Task: estimate the PBE+U result for Fe2SeO6 (P321, No. 150).
Answer: largest spin moment on one atom 4.290 μB

Task: estimate the PET-OMAD-S (machine-learned potential) result for PbGe (P63mc, No. 186) ((11-20) plane strained biaxially by +0.75%).
Answer: volume 32.0 Å³ per atom

Q: What does GGA-PBEsol give for Be2Cd3S4Te (I-4m2, No. 119)?
A: The mean electron mass is 0.16 electron masses.

Task: estimate the r²SCAN result for WS3 (Cmcm, No. 63) (remark: doubtful).
Answer: energy of formation -0.23 eV per atom

Task: estimate the GGA-PBEsol result for CuSn3 (C2/m, No. 12) (P = 4 GPa).
Answer: density of states within about 0.2 eV of the Fermi level 0.437 states/eV per atom

Task: estimate the GGA-PBE result for MgSc2C2 (P-6m2).
Answer: lattice constant a 3.646 Å, lattice constant c 6.838 Å, density 2.917 g/cm³, mean distance to the nearest neighbour 2.200 Å, shortest distance from Sc to its first shell of neighbours 2.170 Å and longest distance from Sc to its first shell of neighbours 2.497 Å

Task: estimate the PET-OMat-S (machine-learned potential) result for Sr2MnFeO6 (P4/mmm).
Answer: bulk modulus 124 GPa

Task: estimate the DFT-LDA result for SnGe2Se3 (Cm, No. 8).
Answer: energy of formation -0.26 eV per atom

Task: estimate the revPBE result for D019 Fe3Sn (P63/mmc, No. 194) (FM).
Answer: net moment 1.74 μB per atom
As measured, Fe3Sn (P63/mmc) has a net moment of 1.7 μB/atom (at 2 K, by SQUID magnetometry, on a single crystal).

Task: estimate the GGA-PBE result for TaMoIn6 (P4/mmm, No. 123) ((100) plane strained biaxially by +1%).
Answer: volume 21.2 Å³ per atom

Task: estimate the GGA-PBE result for Bi2RuFeO6 (R3, No. 146).
Answer: lattice constant a 5.666 Å, lattice constant c 13.82 Å, density 8.699 g/cm³ and mean distance to the nearest neighbour 2.088 Å

Task: estimate the GGA-PBE result for Pb2YTaS6 (C2/m, No. 12).
Answer: energy of formation -0.98 eV per atom

Q: What does PBEsol+D3 give for alpha-BeCl2 ((001) plane strained biaxially by +2.4%)?
A: The mean electron mass is 0.37 electron masses.

Task: estimate the GGA-PBEsol result for LaScO3 (P3m1, No. 156) (remark: doubtful).
Answer: energy of formation -3.44 eV per atom

Q: What does DFT-LDA give for MgHgSe2 (Pm, No. 6) (under biaxial strain of +1% in the (001) plane, other dimensions fixed)?
A: The mean electron mass is 0.07 electron masses.

Task: estimate the PBE+D3(BJ) result for InTaAs2Cl2 (Pm, No. 6) ((001) plane strained biaxially by -0.8%).
Answer: lattice constant a 5.948 Å, lattice constant b 3.588 Å, lattice constant c 7.124 Å, density 5.652 g/cm³, mean distance to the nearest neighbour 2.548 Å and shortest distance from As to its first shell of neighbours 2.465 Å

Q: What does r²SCAN give for Ag4STe (R-3m, No. 166)?
A: The density of states within about 0.2 eV of the Fermi level is 0.082 states/eV per atom.

Q: What does rigid-ion Morse (force field) give for BaCaZr2O6 (Fm-3m, No. 225) (remark: without LO-TO splitting)?
A: The top optical phonon is 977 cm⁻¹.

Task: estimate the GGA-PBE result for Hf2ZrGeO8 (P2, No. 3).
Answer: mean distance from the Ge site to its 6 nearest neighbours 1.953 Å

Q: What does GGA-PBE give for tetragonal WSi2 (I4/mmm, No. 139) ([100] axis strained by -2.25%, remaining dimensions unchanged) (remark: doubtful: differences from other cells or methods may come from unequal k-meshes, smearings or other settings; without LO-TO splitting)?
A: The top optical phonon is 437 cm⁻¹.
As measured, WSi2 (I4/mmm) has a highest zone-centre phonon of 450 cm⁻¹ (film, Raman scattering).

Task: estimate the DFT-LDA result for In3Ga (Cmmm, No. 65).
Answer: density of states within about 0.2 eV of the Fermi level 0.422 states/eV per atom

Task: estimate the GGA-PBEsol result for spinel CoRh2O4 ((001) plane strained biaxially by +1%).
Answer: largest spin moment on one atom 2.296 μB, energy relative to the unstrained cell 1.618 meV/atom and mean in-plane stress, positive in tension 2.648 GPa
In the lab, unstrained CoRh2O4 (cubic spinel, Fd-3m) shows an ordered moment of 3.11 μB (for Co, 4 K, neutron powder diffraction).

Q: What does PBE+U give for LiCoPbO4 (Imma, No. 74)?
A: The energy of formation is -1.53 eV per atom.

Task: estimate the rVV10 result for Hf3TiS8 (P-3m1, No. 164).
Answer: hole mass (harmonic mean over directions) 0.754 m_e